Simulation summary

| formula | space group | system | method | remark | result | measured |
|---|---|---|---|---|---|---|
| MgZnO2 | P3m1 | - | GW (G0W0 from LDA) | - | calculated smallest direct gap 3.867 eV | MgZnO2 (alloy, P63mc): band gap = 4.5 eV (film) |
| Zn3SSeTe | No. 156 | - | DFT-PBE | - | density 4.947 g/cm³; mean distance to the nearest neighbour 2.456 Å; lattice constant a 4.098 Å; lattice constant c 10.04 Å; mean distance from the Zn site to its 4 nearest neighbours 2.513 Å | - |
| YSc2B3N6 | C2 | - | DFT (LDA) | doubtful | hole mass (harmonic mean over directions) 2.013 m_e | - |
| Sn5C4Ge | No. 160 | at 15 GPa | DFT-PBEsol | - | lattice constant a 3.484 Å; lattice constant c 45.70 Å; density 7.408 g/cm³; mean distance to the nearest neighbour 2.157 Å; shortest distance from Ge to its first shell of neighbours 2.502 Å; longest distance from Ge to its first shell of neighbours 2.517 Å | - |
| Cr4CN3 | Pm-3m | - | DFT-PBE | not the ground state | density of states within about 0.2 eV of the Fermi level 0.884 states/eV per atom; spin polarisation near the Fermi level 55.58 %; largest spin moment on one atom 1.987 μB | - |
| B2 NiMn | - | -2% biaxial strain in the (001) plane | DFT (LDA) | - | net magnetic moment 2.16 μB per atom | - |
| InGaSe2 | - | two-dimensional (2D) nanosheet, on the lattice of InGaS2 | WC | doubtful | electron affinity 4.00 eV | - |
| rock salt KI | - | - | PBEsol+D3(BJ) | - | mean electronic relative permittivity 3.080; long-wavelength refractive index (mean over directions) 1.755; birefringence (extraordinary less ordinary index) 0.000 | electronic permittivity = 2.68 (298 K), refractive index = 1.667 (cubic, at 589 nm) |
| Rb3MnF7 | No. 127 | - | PBE+U | - | net magnetic moment 0.27 μB per atom | - |
| CdGe2I6 | No. 164 | - | HSE06@PBE | - | calculated band gap 2.54 eV | - |
| GaVS4 | No. 65 | at 7.5 GPa | DFT-PBEsol | - | volume 17.2 Å³ per atom | - |
| Pb2ZrSnO6 | No. 99 | - | DFT-PBE | - | mean electron effective mass 0.35 electron masses | - |
| MgZn3O4 | No. 121 | -1.2% biaxial strain in the (001) plane | DFT-PBEsol | - | volume 11.7 Å³ per atom | - |
| VMo2S6 | - | two-dimensional (2D) nanosheet | DFT-PBE | - | net magnetic moment 0.04 μB per atom | - |
| 1:2 ordered perovskite Ba3MgNb2O9 | - | at 10 GPa | PET-OMat-S (machine-learned potential) | - | volume 13.3 Å³ per atom | Ba3MgNb2O9 (P-3m1) at ambient pressure: volume = 13.64 Å³/atom (diffraction) |
| Zr2HfO6 | No. 139 | at 1.5 GPa | BLYP | - | calculated band gap 3.35 eV | - |
| Rb2PbClF6 | No. 225 | - | DFT (LDA) | - | formation energy -2.10 eV per atom | - |
| Sr2RuNbO6 | No. 124 | - | DFT-PBEsol | - | formation energy -2.54 eV per atom | - |
| In2SbCl | - | sheet | DFT-PBEsol | doubtful | hole mass (harmonic mean over directions) 2.223 m_e | - |
| Bi2Sb2Se3Te3 | No. 8 | - | HSE06@PBE | - | calculated smallest direct gap 0.501 eV | - |
| TiSiO4 | No. 65 | +1% uniaxial strain along [001] | DFT-PBE | - | volume 9.4 Å³ per atom | - |
| NaLiTaNbO6 | No. 146 | - | DFT-HSE06 | - | calculated band gap 4.60 eV | - |
| In2Te3 | - | sheet, +0.75% biaxial strain in its plane | r2SCAN+D3(BJ) | - | calculated band gap 0.00 eV | - |
| SrAl2ZrO6 | No. 123 | at 6 GPa | DFT-PBEsol | - | lattice constant a 3.647 Å; lattice constant c 7.308 Å; density 5.618 g/cm³; mean distance to the nearest neighbour 1.962 Å; shortest distance from Al to its first shell of neighbours 1.810 Å; longest distance from Al to its first shell of neighbours 1.844 Å | - |
| Ga3Al3As5Sb | No. 156 | -1.5% biaxial strain in the (10-10) plane | GFN1-xTB (tight binding) | - | volume 23.2 Å³ per atom | - |
| MnFePt6 | No. 123 | - | DFT (LDA) | - | net magnetic moment 1.05 μB per atom | - |
| Hf2Zr4C3N3 | No. 12 | +1.2% biaxial strain in the (100) plane | DFT-PBE | - | volume 12.7 Å³ per atom | - |
| PbTiO2S | No. 99 | at 5 GPa | PW91 | - | calculated smallest direct gap 1.399 eV | - |
| NiCu2Al | No. 65 | +3% biaxial strain in the (010) plane | EAM (force field) | doubtful: it relaxed to a cell whose proportions differ from the given one's by over 8% | volume 13.0 Å³ per atom | - |
| Ta3GeO8 | No. 121 | - | DFT-r2SCAN | doubtful | density of states within about 0.4 eV of the Fermi level 0.329 states/eV per atom | - |
| cooperite (PtS) | - | +1.5% biaxial strain in the (001) plane | DFT-PBEsol | - | lattice constant a 3.527 Å; lattice constant c 5.991 Å; density 10.12 g/cm³; mean distance to the nearest neighbour 2.314 Å; shortest distance from Pt to its first shell of neighbours 2.314 Å; longest distance from Pt to its first shell of neighbours 2.314 Å | unstrained PtS (P42/mmc): density = 10.04 g/cm³ (300 K); unstrained PtS (cooperite, tetragonal, P42/mmc): a = 3.47, c = 6.11 Å |
| ZrTiSnSe6 | - | two-dimensional (2D) nanosheet | DFT-HSE06 | - | calculated band gap 0.82 eV | - |